Computed values

Within r2SCAN meta-GGA, Ba$_3$SiO$_5$ (tribarium silicate) (I4/mcm, #140) (gap: G0W0, wavelength: 589, thickness: 500) is found to have a calculated Kane energy at the minimum direct band gap of 0.00 eV. CsCu2AsO4 (I41/amd) (no spin) was studied in r2SCAN meta-GGA, where its volume per atom equals 22 Å³/atom. Within r2SCAN meta-GGA, MgNi$_2$Ga$_2$Bi (P-3m1, #164) is found to have a volume per atom of 18 Å³/atom. Within HSE06 with spin-orbit coupling, PdCl$_2$ (palladous chloride) (C2/m, #12) is found to have a ΔE$_g$ (smallest vertical gap minus band gap, HSE06 with SOC) of 0.54 eV and an E$_g$(HSE06) − E$_g$(HSE06+SOC) of 0.01 eV. Within r2SCAN+D4, AsN3S20Cl4 (P1) (gap: HSE06, wavelength: 589, thickness: 500) is found to have a calculated Kane energy at the minimum direct band gap of 0.01 eV. Rb2HgSe2 (Ibam) was studied in HSE06 hybrid DFT, where its calculated minimum direct band gap equals 2.16 eV. Ba2RhNbO6 (Cmcm) was studied in HSE06 hybrid DFT, where its calculated band gap E$_g$ equals 1.7 eV. Hg$_2$GeSe$_4$ (I-42m, #121) was studied in HSEsol, where its volume per atom equals 28 Å³/atom. As measured, Hg2GeSe4 (I-4) has a volume of 25.93 Å³/atom (diffraction). La$_3$FeGe$_5$ (C2/m, #12) was studied in r2SCAN meta-GGA, where its magnetization M equals 0.3 μ_B/atom. Ni$_5$Co$_3$O$_{10}$ (Cm, #8) was studied in r2SCAN+U, where its magnetization M equals 0.1 μ_B/atom. Tl$_2$Al$_4$Te$_9$ (P-1, #2) was studied in r2SCAN+rVV10, where its volume per atom equals 32 Å³/atom. Within r2SCAN+rVV10, Rb$_2$Cr$_3$S$_4$ (Cm, #8) (remark: the magnetic order is undecided) is found to have a maximum atomic magnetic moment μ$_{max}$ of 3.13 μB, a magnetic polarization J of 0.00 T and an energy advantage of parallel spin alignment over the best alternative arrangement of -221 meV per magnetic atom. Na$_2$Sr(OH)$_2$S·6H$_2$O (Cm, #8) was studied in r2SCAN+rVV10, where its calculated band gap E$_g$ equals 3.1 eV. Within r2SCAN meta-GGA, LiGaH$_4$ (lithium tetrahydrogallate) (I4$_1$/a, #88) is found to have a volumetric mass density of 2.28 g/cm3, a decomposition energy (negative if stable) of 46 meV atom⁻¹ and an E$_{coh}$ of 2.41 eV per atom. Within r2SCAN meta-GGA, SrLuAgTe$_3$ (Cmcm, #63) is found to have a volumetric mass density of 6.84 g/cm3, a decomposition energy (negative if stable) of 22 meV atom⁻¹ and an E$_{coh}$ of 3.98 eV per atom. Within r2SCAN+rVV10, ArCr$_2$CBr$_2$ (P-3m1, #164) is found to have a calculated minimum direct band gap of 1.27 eV.